Q: What does HSE03+SOC give for the (10-10) surface of Zn3S2Te [P63mc] (3.4 Å film)?
A: The electron affinity is 3.4 eV.

Task: estimate the sX-LDA result for MgZn3Te4 [P3m1].
Answer: calculated band gap 2.0 eV
In the lab, MgZn3Te4 (alloy, F-43m) shows a band gap of 2.4 eV (UV-vis-NIR transmittance).

Task: estimate the r2SCAN+SOC result for Re3P4 [P-1, #2].
Answer: density of states within about 0.4 eV of the Fermi level 0.384 states/eV per atom

Q: What does r²SCAN give for Ta_Zr in ZrCu2Sn [P6_3/mmc, #194] (1 in 8)?
A: The density of states within about 0.4 eV of the Fermi level is 0.369 states/eV per atom.

Task: estimate the PBEsol result for ScTiIr [Pnma, #62].
Answer: bulk modulus 140 GPa

Q: What does r²SCAN give for W_Ti in HfTiCu2Ge4 [P4mm, #99] (1 in 4)?
A: The density of states within about 0.4 eV of the Fermi level is 0.292 states/eV per atom.

Task: estimate the PBEsol result for a (11-20)-oriented Ba2Au3 surface [R-3m, #166] (11.9 Å film).
Answer: surface energy 0.6 J/m²

Q: What does PBEsol give for neutral W_Ta (site 2 of 3) in Ta5W3 [P4/mmm, #123] (32-atom cell, Ta-rich)?
A: The defect formation energy is 0.1 eV.